DFT results

HfSn₂Se₆ (space group C2/m, No. 12) | rev-vdW-DF2 | volume 26.6 Å³ per atom
Y2TeSe (space group P4mm) | MACE-MPA-0 (machine-learned potential) | volume 27.0 Å³ per atom
In₂Al₂NP₃ (space group Amm2, No. 38), -1.5% equibiaxial strain in (001) | GFN1-xTB (tight binding) | volume 21.2 Å³ per atom
Nb₆AlSn (space group Pm-3, No. 200) | PET-MAD-S 1.6 (machine-learned potential) | volume 18.2 Å³ per atom
HfSSe (space group P3m1), at 8 GPa | PET-OMat-S+D3(BJ) (machine-learned potential) | volume 20.0 Å³ per atom
MgHf2Au3 (space group P4/mmm), at 7.5 GPa | PET-OMat-S (machine-learned potential) | volume 17.9 Å³ per atom
Hf3C2F (space group P-3m1) | r2SCAN+D3(BJ)-ATM | volume 13.2 Å³ per atom
Rb2ZrClI3Br2 (space group Cm), +2% uniaxial strain along [001] | DFT (LDA) | volume 34.3 Å³ per atom
NaPtPS₄ (space group I4/mcm, No. 140), under 1 GPa | PET-OMAD-S+D3(BJ) (machine-learned potential) | volume 20.2 Å³ per atom
Sc3Zn (space group I4/mmm) | OFR2 | volume 20.9 Å³ per atom
Zn₃CdSTe₃ (space group Cm, No. 8) | Stillinger-Weber (force field) | volume 27.3 Å³ per atom
SnSe₂ (space group I-42d, No. 122) | DFT-r2SCAN | volume 32.5 Å³ per atom [expt.: SnSe2 (P-3m1): volume = 25.64 Å³/atom (diffraction)]
GdLaO₂ (space group C2/m, No. 12) | SevenNet-l3i5 (machine-learned potential) | volume 16.2 Å³ per atom
In₂Ga₂PSb₃ (space group Cm, No. 8), under 6 GPa | DFT-PBEsol | volume 26.5 Å³ per atom
RaMgPH (space group P3m1, No. 156) | DFT-PBEsol | volume 21.9 Å³ per atom
HfMoSe₂Te₂ (space group P3m1, No. 156) | rVV10 | volume 26.0 Å³ per atom
Ba₂AuP (space group Fm-3m, No. 225), -1.5% equibiaxial strain in (111) | DFT-PBEsol | volume 28.4 Å³ per atom
ordered KSe₀.₅S₀.₅ (space group P6₃mc, No. 186) | DFT-r2SCAN | volume 32.1 Å³ per atom
Ca₃SnF₂ (space group Cmcm, No. 63) | WC | volume 22.5 Å³ per atom
ScZrNiZn (space group P4mm, No. 99) | DFT-PBEsol | volume 16.7 Å³ per atom
Co₄Mn₃Fe (space group Im-3m, No. 229) | MEAM (force field) | volume 11.5 Å³ per atom
TiVPd₈ (space group P4/m, No. 83) | DFT-PBEsol | volume 14.4 Å³ per atom
InAl₄N₂P₃ (space group R3m, No. 160), +2% equibiaxial strain in (10-10) | DFT-PBEsol | volume 17.6 Å³ per atom
4H-ZnS (space group P63mc), at 5 GPa | DFT-r2SCAN | volume 18.5 Å³ per atom [expt.: ZnS (4-layer polytype, P63mc) at ambient pressure: volume = 19.81 Å³/atom (diffraction)]